compound  symmetry  method  remark  average volume per atom [Å^3/atom]  experiment
CaNa2O12V4  P4/nbm  GGA-PBE  -  14.7  -
K2LaNb4O12Sc  I4/mmm  r²SCAN  -  12.9  -
Co2Cu  C2/m  MACE-MPA-0 (machine-learned potential)  -  11.3  -
AgAs2CeZn  P3m1  PET-OMat-S (machine-learned potential)  -  22.4  -
Heusler GeMnNi2  -  GGA-PBEsol  -  11.7  -
K5NaSb2O8  P2  MACE-MPA-0+D3(BJ) (machine-learned potential)  -  16.1  -
Ni  Fm-3m  GGA-PBEsol  -  10.4  volume 10.94 Å³/atom (diffraction)
defect chalcopyrite CdGa2Se4  I-4  r²SCAN  -  26.1  volume 25.28 Å³/atom (diffraction)
CoNi2Rh3  R32  GGA-PBEsol  -  12.3  -
AlCu2F8In  Immm  SevenNet-l3i5 (machine-learned potential)  -  13.9  -
Ba4Zn2AsPBi2  Cm  GGA-PBE  -  34.3  -
MoS4Ta  Pm  PBE+D3(BJ)  -  17.8  -
CrFeRh2  Pmmm  GGA-PBEsol  doubtful  12.5  -
A-type O3Y2  -  PET-OMAD-S (machine-learned potential)  -  13.2  O3Y2 (Ia-3): volume 14.91 Å³/atom (diffraction)
AlGaIn2P4  Cm  PET-MAD-S 1.6 (machine-learned potential)  -  22.9  -
LuO3Y  C2/m  MACE-MPA-0+D3(BJ) (machine-learned potential)  -  13.0  -